| Compound | Space group | Case | Method | Remark | Result | measured |
|---|---|---|---|---|---|---|
| tetragonal W$_{2}$NiCuAl$_{4}$ | P4/mmm | Nb$_{W}$ center (next to 8 Al and 4 Cu), x_Nb = 25% | DFT (PBEsol) | - | lattice constant a 3.853 Å; lattice constant c 7.576 Å; mean distance from the doped site to its 12 nearest neighbours 2.745 Å; change in volume per atom 1.266 % | - |
| trigonal InAlN$_{2}$ | P3m1 | - | GW (G0W0 from PBE) | - | computed band gap 1.51 eV | Al0.5In0.5N (alloy, wurtzite, P63mc): optical gap = 2.56 eV (film, sputtered on sapphire, degenerate n-type 10^20-10^21 cm-3, Burstein-Moss shifted) |
| InGaAl2O6 | R3 | neutral Al on the In site, 40-atom simulation cell | DFT (PBE) | - | computed widest gap near the Fermi level 3.032 eV; computed gap between filled and empty levels 3.032 eV | - |
| orthorhombic TiRuIrAl | Cmm2 | neutral Ir$_{Ti}$ center, biaxial ε$_{∥}$ = +3.6% on (110), 32 atoms/cell | DFT (PBE) | doubtful | net spin moment of the cell 0.010 μB; largest spin moment on one atom 0.002 μB | - |
| (001)-oriented monoclinic Ru$_{2}$GeSi surface | P2$_{1}$ | d$_{slab}$ = 9.6 Å | DFT (PBE) | - | surface energy 2.09 J/m2 | - |
| orthorhombic Ti$_{2}$NbAl$_{5}$ | Pmm2 | neutral V$_{Ti}$ center (next to 10 Al and 2 Ti), 32-atom supercell, elemental reference states | BLYP | doubtful: it includes the strain energy of another functional's geometry | formation energy 1.17 eV | - |
| hexagonal NaSnP | P6$_{3}$mc | Al$_{Sn}$ center, sublattice concentration 1/8 | r2SCAN+rVV10 | - | substitution energy 0.26 eV | - |
| monoclinic In$_{3}$GaTe$_{2}$Se$_{2}$ | Cm | isolated sheet, 2-layer | PBE+D3(BJ) | - | cleavage energy 0.30 J/m2 | - |
| niobium metal | - | thin film exposing the (001) face, roughly 12 Å in thickness, outermost Nb sites occupied by Mo | DFT-LDA | - | computed band gap 0.00 eV | - |
| (10$\bar{1}$0)-oriented trigonal In$_{6}$PN$_{5}$ surface | P31m | d$_{slab}$ = 10.9 Å | DFT-LDA | - | computed band gap 0.41 eV | - |
| Ti2SeS | Pmm2 | P substituting for S, under +1.2% of biaxial strain in the (010) plane ({11-20} on the underlying hexagonal axes), 1 in 8 | GFN1-xTB (tight binding) | doubtful: it relaxed to a cell whose proportions differ from the given one's by over 8% | density of states within about 0.4 eV of the Fermi level 2.764 states/eV per atom | - |
| hcp Ru | P63/mmc | (0001) surface, 6.4 Å film | AM05 | - | work function 4.98 eV | work function = 5.4 eV (hcp, single crystal, (0001) face) |
| W3Mo2 | C2/m | (001) surface, 14.9 Å film | r2SCAN meta-GGA | - | surface energy 3.55 J/m2 | - |
| trigonal Ga$_{2}$AlN$_{2}$As | P3m1 | neutral V$_{As}$ center, cell size N$_{atoms}$ = 24 | r2SCAN meta-GGA | - | density of states within about 0.4 eV of the Fermi level 0.198 states/eV per atom | - |
| (100)-oriented tetragonal InGa$_{2}$Al$_{2}$As$_{5}$ surface | I$\bar{4}$m2 | d$_{slab}$ = 8.1 Å | revPBE+D3(BJ) | doubtful: it includes the strain energy of another functional's geometry | surface energy 0.94 J/m2 | - |
| monoclinic GeCSi$_{6}$ | Pm | - | PET-OMAD-S (machine-learned potential) | - | formation energy 0.15 eV/atom | - |
| (010)-oriented monoclinic MgZn$_{3}$O$_{4}$ surface | Cm | d$_{slab}$ = 4.9 Å | rigid-ion Morse (force field) | - | surface energy 1.27 J/m2 | - |
| (11$\bar{2}$0)-oriented trigonal InGa$_{2}$AsSb$_{2}$ surface | P3m1 | d$_{slab}$ = 4.4 Å | DFT (PBE) | - | ionization energy 4.99 eV | - |
| L10 NiFe | P4/mmm | (110) surface, 5.2 Å film | DFT (PBE) | doubtful | spin polarisation near the Fermi level -64.06 % | - |
| YAl3N4 | Cm | (010) surface, 8.2 Å film | HSE06@PBE | - | electron affinity 2.15 eV | - |
| InGaNSb | R3m | (11-20) surface, 3.9 Å film | DFT-LDA | - | electron affinity 3.58 eV | - |
| cubic aluminium antimonide | - | - | DFT (PBEsol) | doubtful | static dielectric constant 13.3 | static permittivity = 11 (300 K) |
| In2GaAlO6 | R3 | Hg substituting for Ga, 1 in 4 | DFT (PBEsol) | - | net spin moment of the cell 0.999 μB; largest spin moment on one atom 0.159 μB | - |
| orthorhombic V$_{2}$HfTa$_{2}$C$_{5}$ | Immm | - | DFT (PBE) | doubtful: it includes the strain energy of another functional's geometry | formation energy -0.65 eV/atom | - |
| (111)-oriented face-centered cubic palladium surface | - | d$_{slab}$ = 17.9 Å | WC | doubtful: it includes the strain energy of another functional's geometry | surface energy 1.74 J/m2 | Pd (fcc, Fm-3m): mean surface energy = 2.1 J/m² |
| (11$\bar{2}$0)-oriented rhombohedral sodium bismuth disulfide surface | R$\bar{3}$m | d$_{slab}$ = 4.0 Å | PBE+D3(BJ) | - | computed band gap 2.30 eV | NaBiS2 (alloy, Fm-3m): band gap = 1.4 eV (nanostructure, optical absorption) |
| rhombohedral WSTe | R3m | - | DFT (PBE) | doubtful: it includes the strain energy of another functional's geometry | formation energy -0.37 eV/atom | - |
| (11$\bar{2}$0)-oriented trigonal platinum diarsenide surface | P$\bar{3}$m1 | d$_{slab}$ = 3.6 Å | DFT (PBE) | - | work function 4.92 eV | - |
| monoclinic GeSiN$_{2}$O | Cm | neutral V$_{Si}$ center, 30-atom supercell, elemental reference states | DFT (PBE) | - | formation energy 12.22 eV | - |
| LaY3Al4O12 | Im-3m | - | BLYP | doubtful: it includes the strain energy of another functional's geometry | energy of mixing from LaAlO3 and YAlO3 in the Pm-3m structure 3.805 meV/atom | - |
| elemental bismuth | - | thin film exposing the (0001) face, with a thickness of about 8 Å | rSCAN | doubtful | work function 4.34 eV | - |
| SnGeSTe | R3m | In substituting for Ge, 1 in 7 | DFT-LDA | doubtful: it includes the strain energy of another functional's geometry | substitution energy -0.12 eV | - |